TaIr₂Ga, thin (100)-oriented layer, ~8 Å thick ({110} of the parent tetragonal lattice), outermost Ga replaced by In by HLE17 (remark: doubtful) → D(E) averaged from about 0.2 eV below to about 0.2 eV above EF 0.662 states/eV per atom
orthorhombic ZrTiAs₂Te₂ [Imm2], neutral Te-on-Ti antisite, 30-atom host supercell, chemical potentials taken from the elemental phases by GGA-PBEsol → formation energy E_f 4.31 eV
rhombohedral Mg₂AlBiO₆ [R3] by HSE06 → calculated largest Eg near the Fermi energy 3.611 eV, calculated energy separation between the highest filled and lowest empty states 3.052 eV
Al4CO4 [Cmc21], Nb substituting for Al (site 3 of 3), 6.25% Nb by TM → total spin moment per cell 2.001 μ_B
tetragonal LaZr₂Ga₂ [I4/mmm], (100)-oriented surface, t_film = 4.3 Å by AM05 (remark: doubtful: it includes the strain energy of another functional's geometry) → specific surface energy 1.55 J/m²
Nb3MoRu2 [Cmmm], (100) surface, 8.9 Å film by LDA → work function φ 4.40 eV
hexagonal Sr₃As₂P [P6̄2m] by BEEF-vdW (remark: doubtful: the gap is so narrow that the bands may be inverted) → CBM effective mass 0.21 m₀
CaLa4N4 [I4/m], (100) surface, 8.2 Å film by PET-OMat-S (machine-learned potential) → specific surface energy 0.52 J/m²
monoclinic Cu₂InAlS₂Se₂ [C2], Se-site P, sublattice concentration 1/10 by r²SCAN → lattice parameter along the a axis 7.814 Å, cell length b 11.06 Å, c 5.541 Å, ⟨dNN⟩ (dopant site, 4-fold coordination) 2.311 Å, relative change in volume per atom -0.516 %
1T-niobium disulfide [P3̄m1] by PBEsol+DMFT → largest long-lived d-shell local moment in the paramagnetic state 0.165 μ_B, largest instantaneous d-electron local moment 1.674 μ_B
YNi2Ga, (11-20) film, about 12 Å thick (on the ordered crystal's own axes), with Al for the outermost Ga by MVS → work function φ 4.22 eV
monoclinic W₂S₃Se [Cm], two-dimensional crystal, number of layers: 2 by LDA (remark: doubtful) → CBM depth below vacuum 4.65 eV
monoclinic In₅P₃Sb₂ [C2], neutral Sb-on-P antisite (site 1 of 2), 30-atom host supercell, chemical potentials taken from the elemental phases by HSE06 (remark: doubtful: it includes the strain energy of another functional's geometry) → formation energy E_f 0.33 eV
CoTiRhSe4 [Cm] by MACE-MPA-0 (machine-learned potential) → frequency of the lowest Γ-point optical mode (negative values denote imaginary frequencies) 64.75 1/cm
LaNbPO [P4/nmm], (100) surface, 12.0 Å film by HSE06 (remark: doubtful: it includes the strain energy of another functional's geometry) → specific surface energy 1.41 J/m²
tetragonal SrPdCuAsSb [P4/nmm] by GGA-PBEsol → frequency of the lowest Γ-point optical mode (negative values denote imaginary frequencies) 36.04 1/cm
TiNb2Ge6 [C222], neutral Ge vacancy (next to 5 Ge, 2 Nb and 3 Ti), 36-atom cell, from the pure elements by PET-OMAD-S (machine-learned potential) → formation energy E_f 1.61 eV
La3Pd4Ga4 [Immm] by GGA-PBEsol → Debye temperature ΘD from the average sound velocity 198.5 K
cubic Gd₄RhIn [F4̄3m], In-site Ge, sublattice concentration 1/4 by mBEEF → D(E) averaged from about 0.4 eV below to about 0.4 eV above EF 0.860 states/eV per atom, DOS spin polarization near EF 10.04 %, total spin moment per cell 121.7 μ_B, maximum local spin moment 7.171 μ_B
tetragonal TiNbSb [I4mm] by GGA-PBEsol → stiffness matrix element C13 92.76 GPa, stiffness matrix element C33 311.4 GPa, stiffness matrix element C44 82.00 GPa, Poisson's ratio (Hill) 0.268, aggregate compressional wave velocity VP 5.714 km s⁻¹, speed of sound (shear waves, polycrystal) 3.218 km s⁻¹
stannite CZTS by MACE-MPA-0 (machine-learned potential) → B0 66 GPa [measured: Cu2ZnSnS4 (ordered kesterite, I-4): bulk modulus 74 GPa (300 K, high-pressure powder XRD)]
tetragonal La₂NiN₂ [I4/mmm] by HSE06 → D(E) averaged from about 0.4 eV below to about 0.4 eV above EF 0.175 states/eV per atom
tetragonal ScPdAg [I4mm], (110)-oriented surface, t_film = 9.7 Å by mBEEF → work function φ 3.84 eV
orthorhombic CuHgSI [Pna2₁], (010)-oriented surface, t_film = 8.3 Å by HSE06 → IP 6.00 eV